DFT results

In experiments on unstrained GeSe2 (P21/c), the band gap is 2.74 eV (at an unstated temperature). GeSe2 (Fdd2, No. 43) ((100) in-plane biaxial strain of -2.4%) was studied in HSE, where its calculated smallest direct gap equals 2.623 eV.
SnS2O8 (C2/m, No. 12) (under 2 GPa pressure) was studied in HSE, where its calculated energy gap equals 4.8 eV.
Within r²SCAN, Mn6C2O (P42/mnm, No. 136) is found to have a unit cell dimension a of 4.755 angstrom, a unit cell dimension c of 8.778 angstrom, a crystal density of 6.186 g/cm^3 and an average nearest-neighbor distance of 1.972 angstrom.
Within LAK, Ce2AsCl2I (P4mm, No. 99) ([001] axis strained uniaxially by +2%) is found to have a DOS near EF (about ±0.2 eV) of 2.078 states/eV per atom, a spin polarisation of the electronic states near the Fermi level of 99.08 % and a maximum atom-resolved spin moment of 1.101 μB.
Within HSE, AgHg2AlSe2S2 (P1, No. 1) is found to have a calculated energy gap of 1.3 eV.
As measured, Ni3Ge (Pm-3m) has a formation enthalpy of -117 kJ/mol. Within HSE, Ni3Ge (P63/mmc, No. 194) is found to have a formation energy of -0.2 eV atom⁻¹.
Cu2GaAlTe2Se2 (C2, No. 5) was studied in SCAN, where its harmonic mean of the directional hole effective masses equals 0.236 m0.
Within optB88-vdW, AgPbSeF (P4/nmm, No. 129) (remark: doubtful) is found to have a conduction-band effective mass of 0.82 m0.
As measured, CaIn2S4 (Fd-3m) has a band gap of 1.98 eV. Within GW (G₀W₀@HSE06), CaIn2S4 (I422, No. 97) is found to have a calculated smallest direct gap of 3.782 eV.
Within SCAN, BaMg2Au2 (I4/mmm) (+1.5% uniaxial strain along [001]) is found to have an average volume per atom of 25 Å^3/atom.
Sr2AuSn (Amm2, No. 38) was studied in GGA-PBEsol, where its K0 equals 37 GPa.
PuPt5 (R3m, No. 160) was studied in PBEsol+SOC, where its DOS near EF (about ±0.4 eV) equals 1.497 states/eV per atom, its maximum atom-resolved spin moment equals 4.041 μB and its max. abs. orbital moment on a single atom equals 3.099 μB.
HfZrSe2Te2 (P-3m1) (+0.5% biaxial strain in the (0001) plane) was studied in r²SCAN+D3(BJ), where its average volume per atom equals 28 Å^3/atom.
Within r²SCAN+rVV10, Ag2SnWO6 (R3) is found to have a calculated energy gap of 1.7 eV.
When unstrained C7H4Cl2O (P21) is measured, the volume is 12.56 Å³/atom (120 K, diffraction). C7H4Cl2O (P21, No. 4) ((001) in-plane biaxial strain of -1.5%) was studied in r²SCAN+D3(BJ), where its average volume per atom equals 12 Å^3/atom.
Within optB88-vdW, CsLaTa2O6 (Fm-3m) is found to have an average volume per atom of 14 Å^3/atom.
WTa3Se8 (P-6m2, No. 187) was studied in r²SCAN+D3(BJ), where its DOS near EF (about ±0.4 eV) equals 0.496 states/eV per atom.
Within PET-OMat-S (machine-learned potential), LaPtGa2 (Cmmm, No. 65) is found to have a K0 of 87 GPa.
Within GGA-PBEsol, Ac2HfN2O2 (I4/mmm) is found to have an average volume per atom of 16 Å^3/atom.
Within HSE, Ta4CrW3N4 (I4mm, No. 107) ((001) in-plane biaxial strain of +1.5%) is found to have an average volume per atom of 12 Å^3/atom.
Fe3Ir2Ni5 (P3m1, No. 156) ([0001] axis strained uniaxially by +1.5%) was studied in GGA-PBEsol, where its average volume per atom equals 12 Å^3/atom.
Within PBEsol+DMFT, ZnNi5 (Cmmm, No. 65) is found to have a highest long-lived on-site d-electron moment in the paramagnetic (PM) phase of 0.257 μB, a maximum instantaneous local moment of a d shell of 1.013 μB and a mass enhancement m*/m of 2.087.
Within r²SCAN, ordered HgS0.2Te0.8 (Imm2, No. 44) is found to have a unit cell dimension a of 4.571 angstrom, a lattice parameter b of 22.86 angstrom, a unit cell dimension c of 6.411 angstrom, a crystal density of 7.661 g/cm^3, an average nearest-neighbor distance of 2.727 angstrom and a shortest Hg–neighbor distance in the first coordination shell of 2.584 angstrom.
Experiment gives CaC2 (P-1) a volume of 16.32 Å³/atom (diffraction). CaC2 (P42/mnm, No. 136) was studied in r²SCAN, where its average volume per atom equals 17 Å^3/atom.
Within HSE, La2NiPdZn (Imm2) is found to have a calculated energy gap of 0.0 eV.
Within LDA, Cr4NiGaC2 (P-6m2) is found to have a calculated energy gap of 0.0 eV.
Within PET-OMAD-S (machine-learned potential), Ta8Mg (I4/mmm, No. 139) is found to have a formation energy of 0.1 eV atom⁻¹.
LaAu6Si2 (P4/mmm, No. 123) ((001) in-plane biaxial strain of -0.8%) was studied in HSE, where its calculated energy gap equals 0.0 eV.
Within LDA, BaLa2SnO6 (P4/mmm) (remark: doubtful: it includes the strain energy of another functional's geometry) is found to have a formation energy of -2.2 eV atom⁻¹.
Within r²SCAN, MgIrLi2 (P4/mmm) is found to have a frequency of the lowest Γ-point optical mode (negative values denote imaginary frequencies) of 162.9 cm^-1.
IrCo4Ag (P3m1, No. 156) was studied in r²SCAN, where its second-order elastic constant C13 equals 123.2 GPa, its second-order elastic constant C33 equals 310.5 GPa, its second-order elastic constant C44 equals 47.38 GPa, its maximum atom-resolved spin moment equals 2.007 μB, its Poisson's ratio (Voigt–Reuss–Hill average) equals 0.362 and its longitudinal sound velocity vl (polycrystalline) equals 4.933 km/s.
SrHfN2O8 (P-3) was studied in GGA-PBEsol (remark: doubtful), where its conduction-band effective mass equals 3.69 m0.